Calculated properties

According to r2SCAN, Zn₅SeTe₄ (Imm2) ((001) biaxial strain, ε = +0.75%) has a computed smallest valence-to-conduction band gap at the same k-point of 1.576 eV.

At the LAK level, CrNiAs (P-62m) ((0001) biaxial strain, ε = -2.4%) shows a magnetic moment per atom of 1.05 Bohr magnetons per atom. As measured, CrNiAs (P-62m) has a net moment of 0.37 μB/atom (at 4.2 K, from magnetisation, by an Arrott plot, on a polycrystal).

At the PBEsol level, ScPb₂TaO₆ (Amm2) (+1% [001] uniaxial strain, lateral dimensions fixed) (remark: without LO-TO splitting) shows a highest phonon wavenumber at q = 0 (without LO–TO splitting) of 738 1/cm. As measured, unstrained ScPb2TaO6 (Fm-3m) has a highest zone-centre phonon of 823 cm⁻¹ (single crystal, Raman scattering).

At the PBEsol level, Mo₃Nb₃CN₅ (P4mm) shows an atomic volume of 10.2 Å3/atom.

According to PBE+D3(BJ), InSbNP (P3m1) has an atomic volume of 22.5 Å3/atom.

At the PBEsol level, Y6ScInN8 (C2/m) shows an average electron effective mass of 0.26 m₀.

According to PBE, θ-TaN has a C33 of 809.8 GPa, a C44 of 235.1 GPa, a Poisson's ratio (Voigt–Reuss–Hill average) of 0.213, a polycrystalline longitudinal sound velocity of 6.680 km s⁻¹, a speed of sound (shear waves, polycrystal) of 4.034 km s⁻¹ and a θD from the mean sound velocity of 598.5 K.

According to PW91, NaBi (P4/mmm) has a C33 of 47.69 GPa, a C44 of 10.81 GPa, a Poisson's ratio (Voigt–Reuss–Hill average) of 0.281, a polycrystalline longitudinal sound velocity of 2.749 km s⁻¹, a speed of sound (shear waves, polycrystal) of 1.518 km s⁻¹ and a θD from the mean sound velocity of 163.6 K. Experimentally, it has a Debye temperature of 140 K (tetragonal, calorimetric, low-temperature heat capacity).

According to PBE, Ba₂Hf₂Bi₃Br₃ (P-6m2) has a DOS near EF (about ±0.2 eV) of 0.406 states/eV per atom.

At the SevenNet-l3i5 (machine-learned potential) level, wolframite-type ScTaO₄ (+3% [001] uniaxial strain, lateral dimensions fixed) shows an elastic strain energy of 9.523 meV/atom and a stress along the uniaxial loading direction (positive for tension) of 8.401 GPa.

According to PBE, MnFe2CoB2 (Cm) (-1.6% biaxial strain in the (001) plane) has a maximum distance from B to its first-shell neighbors of 2.175 angstrom and an out-of-plane strain ε⊥ for the (001) orientation of 1.159 %.

According to PBE, an atomically thin sheet of GaTe (uniaxial strain of +1.5% in the sheet plane, transverse to the shortest primitive vector) has an average nearest-neighbor distance ⟨dNN⟩ of 2.590 angstrom, an out-of-plane distance between the outermost atoms of 4.998 angstrom, a d_min(Ga–first shell) of 2.471 angstrom, a maximum distance from Ga to its first-shell neighbors of 2.720 angstrom and an in-plane strain perpendicular to the loading direction of -0.306 %.

At the PBE0@PBE level, Mg3Zn5SSe7 (Pm) (-3% biaxial strain in the (010) plane) shows a computed smallest valence-to-conduction band gap at the same k-point of 3.312 eV.

According to PBE, rutile GeO₂ ((001) biaxial strain, ε = +0.5%) has a softest optical mode frequency at q = 0 (negative if unstable) of 152.6 1/cm.

At the AM05 level, SrNbO3 (Imma) (remark: doubtful: it includes the strain energy of another functional's geometry) shows an E − E(Pm-3m) of -5.56 meV/atom.

At the PBEsol level, WMoN₂ (P-3m1) ((0001) biaxial strain, ε = -2%) (remark: doubtful: the k-mesh, or the interpolation on it, may be too coarse) shows a DOS near EF (about ±0.2 eV) of 0.459 states/eV per atom.

At the PBE level, V₃Ti₃Al₂C₄ (P3m1) (strained +2.25% in shear between [0001] and [1-100]) shows an average nearest-neighbor distance ⟨dNN⟩ of 2.171 angstrom, a d_min(Al–first shell) of 2.719 angstrom and a maximum distance from Al to its first-shell neighbors of 3.008 angstrom.

At the GFN1-xTB (tight binding) level, TaWMo₂Se₈ (Pmm2) ((010) biaxial strain, ε = +2%) shows an atomic volume of 19.7 Å3/atom.

At the rev-vdW-DF2 level, Sn₄SSeTe₂ (Pm) shows a Sn-site bond distance averaged over the first neighbor shell of 3.078 angstrom.

At the PBE level, Y₂CoSiGe (C2/m) shows a maximum site-projected spin moment of 0.000 Bohr magnetons.

At the SevenNet-0 (machine-learned potential) level, In₃AlO₆ (R3) shows a G_VRH of 64.18 GPa, an aggregate Young's modulus Y (VRH) of 169.8 GPa, a C11 of 278.1 GPa, a C12 of 141.5 GPa, a C13 of 103.7 GPa and a C33 of 212.4 GPa.

At the r2SCAN level, Ge₃HfSn₂S₉ (Cmmm) shows an atomic volume of 25.2 Å3/atom.

According to PET-OMat-S (machine-learned potential), TiZrO₄ (R-3m) (pressure: 10 GPa) has an atomic volume of 9.9 Å3/atom.

At the PBE level, Pb₂SrCl₆ (I4/mmm) shows a computed band gap Eg of 2.01 eV.

According to PBE, Cd5HgS2Se4 (P3m1) (+0.8% biaxial strain in the (0001) plane) has an out-of-plane strain ε⊥ for the (0001) orientation of -0.671 %.

At the r²SCAN+rVV10 level, GeSi₃C₄ (Pmm2) ((001) biaxial strain, ε = -2%) shows a DOS near EF (about ±0.2 eV) of 0.181 states/eV per atom, an elastic strain energy of 10.87 meV/atom and a mean in-plane stress (negative in compression) of -7.969 GPa.

According to PBE, ferroelectric orthorhombic HfO₂ has an a-axis lattice constant of 5.294 angstrom, a cell parameter along the b axis of 5.069 angstrom, a c-axis lattice parameter of 5.101 angstrom, a calculated density of 10.21 g/cm^3 and an average nearest-neighbor distance ⟨dNN⟩ of 2.074 angstrom. In experiments on HfO2 (tetragonal, P42/nmc), the density is 10.01 g/cm³ (high-temperature phase).

At the PBE+U level, BaTi₃O₆ (P4/mmm) shows a maximum site-projected spin moment of 1.795 Bohr magnetons.

According to PBE+D3(BJ), RbNaHI (P4mm) (+2% uniaxial strain along [001], other dimensions held) has a computed band gap Eg of 3.42 eV.

According to PBEsol, CdMnS₂ (R-3m) (in the CdMnSe₂ lattice) has a magnetic moment per atom of 0.00 Bohr magnetons per atom.

At the WC level, SiO₂ (P6₂22) shows a formation energy from the elements of -2.80 eV/atom. As measured, SiO2 (α quartz, P3121) has a formation enthalpy of -911 kJ/mol (298.15 K).

At the PBE level, GeSi₃ (P2/m) (uniaxial strain ∥ [100]: +1%) (remark: without LO-TO splitting) shows a highest phonon wavenumber at q = 0 (without LO–TO splitting) of 484 1/cm. In the lab, Si0.75Ge0.25 (diamond-type random alloy, Fd-3m) shows a highest zone-centre phonon of 502 cm⁻¹ (film, 300 K, Raman scattering).